DFT results

Crystal  Symmetry  System  Functional  Calculated energy gap [eV]  expt.
normal spinel MgGa₂O₄  -  biaxial ε_∥ = +1.5%, (001) plane  revPBE  2.8  -
La₂Ni₂In  No. 127  applied [100]–[001] shear of +2.25%  PBEsol  0.0  unstrained La2Ni2In (tetragonal Mo2FeB2 type, P4/mbm): band gap 0 eV (metallic, no gap)